In the lab, GaP (F-43m) shows a formation enthalpy of -102 kJ/mol (cubic). r²SCAN+D3 predicts that zinc-blende gallium(III) phosphide in F-43m, #216 has an energy of formation of -0.52 eV per atom.
In experiments on NiWO4 (P2/c), the smallest direct gap is 3.0 eV (nanostructure, UV-Vis-NIR absorbance). r²SCANh predicts that NiWO4 in P2/c has a computed least direct gap of 3.67 eV.
Experimentally, TlPbI3 (Cmcm) has a = 4.625, b = 14.885, c = 11.857 Å (diffraction, on the paper's own axes). r²SCAN+D3 gives thallium lead iodide in Cmcm, #63 a lattice constant a of 4.629 Å, a lattice constant b of 15.022 Å and a lattice constant c of 11.832 Å.
Experiment gives V3Si (Pm-3n) a formation enthalpy of -36 kcal/mol (298 K). vdW-DF3-opt2 predicts that A15 V3Si in Pm-3n has an energy of formation of -0.46 eV per atom.
Experimentally, KTaO3 (Pm-3m) has a shear modulus of 124 GPa, a Young's modulus of 316 GPa, a Poisson's ratio of 0.27, a C11 of 393.6 GPa and a C12 of 103 GPa (cubic, single crystal, 298 K). r²SCAN+rVV10 predicts that perovskite potassium tantalum oxide has an isotropic shear modulus of 137 GPa, an isotropic Young's modulus of 339 GPa, an isotropic Poisson's ratio of 0.235, an elastic constant C11 of 474 GPa, an elastic constant C12 of 83.6 GPa and an elastic constant C13 of 83.6 GPa.
When SnP2S6 (R3) is measured, the band gap is 2.3 eV (layered rhombohedral R3, single crystal, UV-Vis-NIR transmission). r²SCANh predicts that SnP2S6 in R3 (on the r2SCAN+rVV10 structure) has a computed band gap of 2.15 eV.
As measured, BaCuSF (P4/nmm) has a band gap of 3.2 eV (optical measurement). r²SCAN's gap plus its shift to 300 K, by r²SCAN's harmonic phonons, and in part a learned potential's expansion of a structure that it relaxed and DFT didn't gives BaCuSF in P4/nmm (on the r2SCAN structure) a computed band gap of 1.59 eV.
optB86b-vdW predicts that CsSbS2 in P2_1/c, #14 has an energy of formation of -0.82 eV per atom.
When ZrB12 (Fm-3m) is measured, the volume is 7.82 Å³/atom (293 K, diffraction). LAK gives zirconium dodecaboride in Fm-3m, #225 a volume of 7.8 Å³ per atom.
In experiments on Ag2CrO4 (Pnma), the volume is 13.99 Å³/atom (diffraction). LAK gives Ag2CrO4 in Pnma a volume of 14.4 Å³ per atom.
r²SCAN gives sinoite (disilicon dinitride oxide) a computed least direct gap of 5.61 eV.
When LiTi2O4 (Fd-3m) is measured, the highest zone-centre phonon is 625.4 cm⁻¹ (film, 294 K, polarised Raman scattering). vdW-DF-cx predicts that spinel LiTi2O4 in Fd-3m (remark: without LO-TO splitting) has a top optical phonon of 629 cm⁻¹.
GGA-PBE gives Nd2Ti2O7 in P21 an energy of formation of -3.27 eV per atom.
optB88-vdW, Reuss's bound, as under hydrostatic pressure predicts that matlockite-type lead bromofluoride has a bulk modulus of 42 GPa.
HSE predicts that Mo2S3 in P21/m has a spin moment of Mo of 0.12 μB.
SCAN predicts that SiS2-type beryllium bromide has a computed least direct gap of 6.17 eV.